Simulation summary

Q: What does PBEsol give for NaAlSe2 (P-3m1, #164)?
A: The me* is 0.39 m_e.

Q: What does LDA give for Ga7NP3Sb3 (R3m)?
A: The N(E) within ~0.4 eV of EF is 0.136 states/eV per atom.

Q: What does optPBE-vdW give for CsIn2 (Imma)?
A: The formation enthalpy is -0.17 eV per atom.

Q: What does SevenNet-0 (machine-learned potential) give for Hf2V3Co (R-3m, #166) (-1% uniaxial strain along [11-20])?
A: The lowest optical phonon frequency at Γ (imaginary shown as negative) is 49.43 cm⁻¹.

Q: What does HSE06 give for In2Al4N5P (P3m1) (remark: without LO-TO splitting)?
A: The highest-frequency Γ mode without LO–TO splitting is 818 cm⁻¹.

Task: estimate the HSE06 result for thortveitite-type In2Si2O7.
Answer: mean atomic volume 12.0 A^3/atom
Measurements on In2Si2O7 (C2/m) find a volume of 11.89 Å³/atom (300 K, diffraction).

Q: What does r2SCAN give for ScInS2 (P6_3/mmc, #194) (-1.5% biaxial strain in the (0001) plane) (remark: without LO-TO splitting)?
A: The highest-frequency Γ mode without LO–TO splitting is 379 cm⁻¹.

Task: estimate the r2SCAN result for orthorhombic BaSi2 (Pnma).
Answer: cell parameter a 9.024 angstrom, unit-cell parameter b 6.756 angstrom, lattice parameter c 11.61 angstrom, ρ 3.633 g cm⁻³, average nearest-neighbour interatomic distance 2.733 angstrom and average nearest-neighbor distance around Ba (CN = 9) 3.500 angstrom
Measurements on it find a = 8.92, b = 6.75, c = 11.57 Å (diffraction, on the paper's own axes) and a density of 3.54 g/cm³ (orthorhombic BaSi2 type).